Simulation summary

When YSc2AlN4 (space group Cm) is calculated with DFT-r2SCAN, the hole conductivity effective mass (directional harmonic mean) is 0.506 m0. We ran DFT-PBEsol on MgZnGe2O6 (space group R3) (uniaxial strain ε = -2.4% along [11-20]) and found that its mean atomic volume is 10 A^3/atom. When Ag2V3S6Te (space group P-62m) is calculated with DFT-r2SCAN, the lattice constant a is 5.532 angstrom, the cell parameter along the c axis is 8.037 angstrom, the D_calc is 5.368 g/cm3, the average distance from each atom to its closest neighbor is 2.399 angstrom, the minimum first-shell coordination distance d_min of Te is 2.634 angstrom and the distance from tellurium to the furthest atom in its first coordination sphere is 2.634 angstrom. When it is measured, a = 5.535, c = 8.025 Å (293 K, diffraction). We ran DFT-PBEsol on BaCaHf2O6 (space group P4/mmm) (using the BaPbHf2O6 cell parameters) (remark: doubtful) and found that its hole conductivity effective mass (directional harmonic mean) is 1.216 m0.